First-principles data

[r²SCAN] As2 Ti1 (I4/mcm): atomic volume = 17 A^3/atom
[rev-vdW-DF2] I1 Sb2 Te1 (R-3m): atomic volume = 35 A^3/atom
[rev-vdW-DF2] ilmenite-type CdGeO3: atomic volume = 12 A^3/atom [observed: CdGeO3 (C2/c): volume = 12.98 Å³/atom (diffraction)]
[r²SCAN+rVV10] Ca5 Cl20 Cs6 In4 (P1): atomic volume = 34 A^3/atom
[r²SCAN] CaW2O6 (Pmn21): atomic volume = 13 A^3/atom
[r²SCAN+rVV10] Mo1 O3 (P6_3/m): atomic volume = 15 A^3/atom [observed: Mo1 O3 (Pnma): volume = 12.68 Å³/atom (293 K, diffraction)]
[r²SCAN+rVV10] Rb2 S2 (Immm): atomic volume = 36 A^3/atom [observed: Rb2 S2 (R-3m): volume = 39.38 Å³/atom (diffraction)]
[r²SCAN+rVV10] Ba1 Cd1 Pt1 (F-43m): atomic volume = 30 A^3/atom
[r²SCAN+rVV10] ThGeO4 (I41/a): atomic volume = 13 A^3/atom [observed: ThGeO4 (I41/amd): volume = 14.24 Å³/atom (diffraction)]
[r²SCAN] V2Pd (Fmmm): atomic volume = 14 A^3/atom
[r²SCAN+rVV10] In2(CH3)4(B12H12) (P-1): atomic volume = 9 A^3/atom
[r²SCAN] CaAlSi (P-6m2): atomic volume = 22 A^3/atom